Computed values

Q: What does DFT-LDA give for Cs2ZrI6 [Fm-3m] (-1.6% biaxial strain in the (001) plane)?
A: The strain energy is 1.736 meV atom⁻¹ and the ⟨σ∥⟩ (tension positive) is -0.471 GPa.

Q: What does AM05 give for lanthanum chromium oxide (La2CrO4) [I4/mmm]?
A: The electronic density of states near the Fermi level (within about 0.2 eV) is 0.363 states/eV per atom, the near-EF spin polarization is -48.66 % and the maximum atom-resolved spin moment is 2.192 μB.

Q: What does DFT (PBEsol) give for indium gallium arsenide (InGa2As3) [I-4m2] (biaxial ε∥ = +0.8%, (001) plane)?
A: The lowest ω_opt(Γ) (< 0 if imaginary) is 55.45 cm-1.

Task: estimate the DFT (PBEsol) result for a sheet of FePTe3 (+2% uniaxial strain in its plane, at right angles to a shortest lattice vector).
Answer: valence band maximum below the vacuum level 4.75 eV

Task: estimate the DFT (PBEsol) result for hafnium titanium niobium nitride (HfTi2NbN4) [P2/m].
Answer: V/N 10.1 A^3/atom

Task: estimate the DFT (PBE) result for lutetium iron carbide (Lu3Fe11C4) [P6/mmm].
Answer: V/N 11.6 A^3/atom

Task: estimate the PBE+D3(BJ) result for InGaSSe [R3m] (under uniaxial strain of -1.5% in the [11-20] direction).
Answer: directional harmonic mean hole mass ⟨1/mh*⟩⁻¹ 0.262 m0, strain energy 1.402 meV atom⁻¹ and uniaxial stress (+ tensile, − compressive) -1.148 GPa

Task: estimate the DFT (PBEsol) result for GeSi2N4 [Cc] (-2% uniaxial strain along [001]) (remark: doubtful).
Answer: directional harmonic mean hole mass ⟨1/mh*⟩⁻¹ 1.211 m0

Q: What does DFT (PBEsol) give for wurtzite germanium carbide [P63mc] (4.5 GPa)?
A: The lowest ω_opt(Γ) (< 0 if imaginary) is 150.4 cm-1, the orientationally averaged electronic relative permittivity εr,∞ is 7.819, the directionally averaged long-wavelength refractive index is 2.796 and the double refraction (ne − no) is 0.059.

Task: estimate the r2SCAN meta-GGA result for gallium aluminum nitride (Ga2AlN3) [Immm] (under uniaxial strain of +0.5% in the [001] direction).
Answer: average electron effective mass 0.30 m0

Task: estimate the HSE06@PBE result for In2TeSe [P3m1].
Answer: calculated Eg^dir 0.584 eV

Task: estimate the LAK result for vanadium niobium oxide (VNbO4) [P-421m].
Answer: total magnetic moment per atom 0.33 μB/atom

Task: estimate the vdW-DF result for intermetallic Ti2W2CoCu3 [I4mm].
Answer: V/N 14.5 A^3/atom

Task: estimate the B3PW91 result for Cd3HgS3Se [Pm] (ε = +3% along [001], all other strain components zero).
Answer: calculated bandgap 1.49 eV

Q: What does DFT (PBE) give for barium zirconium tin oxide (Ba2ZrSnO6) [P4/mmm]?
A: The calculated bandgap is 2.14 eV.
In experiments on BaZr0.5Sn0.5O3 (alloy, Pm-3m), the band gap is 4.2 eV (UV-vis diffuse reflectance at room temperature).

Q: What does Stillinger-Weber (force field) give for a two-dimensional crystal of MoSe2 (molybdenum diselenide) (-3% in-plane biaxial strain)?
A: The strain energy is 25.73 meV atom⁻¹ and the avg. in-plane σ2D (tension > 0) is -4.625 N/m.

Q: What does DFT (PBE) give for TiSiO4 (titanium orthosilicate) [Cmmm]?
A: The V/N is 9.4 A^3/atom.

Task: estimate the r2SCAN meta-GGA result for trigonal tellurium [P3121] (biaxial ε∥ = -1%, (0001) plane) (remark: without LO-TO splitting).
Answer: highest optical phonon frequency at Γ 142 cm-1
Experimentally, unstrained Te (P3221) has a highest zone-centre phonon of 142 cm⁻¹ (Raman).

Q: What does r2SCAN meta-GGA give for rhombohedral chromium trichloride [R-3]?
A: The calculated bandgap is 2.64 eV.
Measurements on it find an optical gap of 1.76 eV (single crystal, low-temperature absorbance).

Q: What does WC give for a sheet of Nb2SeTe3 (+1.6% uniaxial strain along a shortest lattice vector)?
A: The electronic density of states near the Fermi level (within about 0.2 eV) is 0.887 states/eV per atom.

Q: What does PET-OMat-S (machine-learned potential) give for Ta5V2C6Si [R3m]?
A: The heat of formation is -0.54 eV/atom.

Q: What does DFT (PBE) give for strontium gallium aluminum silicide (SrGaAl2Si) [P-3m1]?
A: The heat of formation is -0.23 eV/atom.

Task: estimate the DFT (PBEsol) result for InGaZnO4 [R3m] (+2% biaxial strain in the (0001) plane).
Answer: V/N 11.9 A^3/atom

Q: What does GLLB-SC give for a two-dimensional crystal of MoO3 (molybdic oxide)?
A: The average electron effective mass is 0.73 m0.